{"formula": "ZrInLiSe₃", "sg": "P2₁/m", "xc": "DFT-HSE06", "volume [Å³ per atom]": 25.4}
{"formula": "RuTa₂Zr", "sg": "P4mm", "xc": "DFT-HSE06", "volume [Å³ per atom]": 17.8}
{"formula": "MnS", "sg": "I-4m2", "xc": "vdW-DF-cx+U", "volume [Å³ per atom]": 22.5, "measured": "MnS (F-43m): volume 21.95 Å³/atom (diffraction)"}
{"formula": "InKH₂F₄", "sg": "I422", "xc": "PET-MAD-S 1.6 (machine-learned potential)", "volume [Å³ per atom]": 14.4}
{"formula": "delta-Al₃Pd₂", "sg": "P3̄m1", "xc": "DFT-r2SCAN", "volume [Å³ per atom]": 15.9}
{"formula": "CdPb₄S₃Se₂", "sg": "R3m", "xc": "MS-B86bl", "volume [Å³ per atom]": 26.6}
{"formula": "AlBiPAs", "sg": "R3m", "xc": "MS-PBEl", "volume [Å³ per atom]": 27.8}
{"formula": "PbSiGe₆", "sg": "I4̄", "case": "(001) in-plane biaxial strain of +3%", "xc": "r2SCAN+SOC", "volume [Å³ per atom]": 25.2}
{"formula": "AlGa₆LaN₈", "sg": "P4̄2m", "xc": "DFT-PBEsol", "volume [Å³ per atom]": 12.3}
{"formula": "Al₂GaP₂As", "sg": "I4̄m2", "case": "(001) in-plane biaxial strain of +4.5%", "xc": "mBEEF", "volume [Å³ per atom]": 22.2}
{"formula": "wurtzite BAs", "xc": "DFT-HSE06", "volume [Å³ per atom]": 13.6, "measured": "BAs (F-43m): volume 13.63 Å³/atom (diffraction)"}
{"formula": "VCuMgO₄", "sg": "Cmcm", "xc": "r2SCAN+D3(BJ)-ATM", "volume [Å³ per atom]": 10.9}